First-principles data

- YLi4Ag (No. 216): PBEsol volume 18 Å³/atom
- SrMgO2 (No. 129): rigid-ion Morse (force field) volume 14 Å³/atom
- CaGa3Al (No. 107), at 4 GPa: r2SCAN volume 19 Å³/atom
- PdAg4Sn (No. 12): BEEF-vdW volume 19 Å³/atom
- Ca2Pt2CoNiP4 (No. 21): PET-OMat-S (machine-learned potential) volume 16 Å³/atom
- Cu3Au-type Ni3In: LDA volume 12 Å³/atom
- MgZrTiO5 (No. 36), at 2 GPa: rigid-ion Morse (force field) volume 13 Å³/atom
- MgPb2SnSe4 (No. 10): PBEsol volume 26 Å³/atom
- Ti4Pt4In2BiSb (I-4): PBEsol volume 20 Å³/atom
- RbLaIn2I6 (No. 146): PBEsol volume 47 Å³/atom
- SnHg3S4 (No. 215): HSE06 volume 28 Å³/atom
- CaMgLa2 (No. 25): PET-OMat-S (machine-learned potential) volume 34 Å³/atom
- BAl2PAs2 (No. 71): r2SCAN+SOC volume 16 Å³/atom
- TiSi3C4 (No. 156), +2.4% uniaxial strain along [1-100]: GAM volume 11 Å³/atom
- TeSbI (No. 11): SevenNet-l3i5+D3(BJ) (machine-learned potential) volume 36 Å³/atom; vs expt.: TeSbI (C2/m): volume = 34.63 Å³/atom (diffraction)
- Pb2BiNbO6 (No. 123): PBEsol+U volume 15 Å³/atom
- In2GaAlP4 (No. 8), -1.2% biaxial strain in the (100) plane: PET-OMat-S (machine-learned potential) volume 23 Å³/atom
- InGa2AlSb4 (No. 111), +1% biaxial strain in the (001) plane: r2SCAN+rVV10 volume 31 Å³/atom
- ordered In0.2Al0.8P (No. 160): OFR2 volume 21 Å³/atom
- Ti2InC MAX phase: HSE06 volume 15 Å³/atom
- In3AlP2Sb2 (No. 6): PBEsol volume 28 Å³/atom
- Fr3OI (P63/mmc): r2SCAN volume 44 Å³/atom
- Pd4Si (No. 65): HSE06 volume 15 Å³/atom
- LiCd2GaS4 (No. 121), +3% biaxial strain in the (001) plane: HSE06 volume 23 Å³/atom
- V4Fe3W (No. 229): r2SCAN (remark: doubtful) volume 13 Å³/atom
- AlIn3Sn2S2 (C2): MACE-MPA-0 (machine-learned potential) volume 30 Å³/atom
- InBN2 (P-4m2), +3% uniaxial strain along [001]: MS2 volume 10 Å³/atom
- ZrAgGa2 (No. 123), +3% biaxial strain in the (001) plane: HSE06 volume 18 Å³/atom
- Bi4Te4SeS (No. 10): r2SCAN+rVV10 volume 32 Å³/atom
- In2B6N5P3 (No. 156): GFN1-xTB (tight binding) volume 11 Å³/atom
- ZrPd5Ga (P4/mmm): optB88-vdW volume 16 Å³/atom
- MnCoNi4 (No. 25): PBEsol volume 11 Å³/atom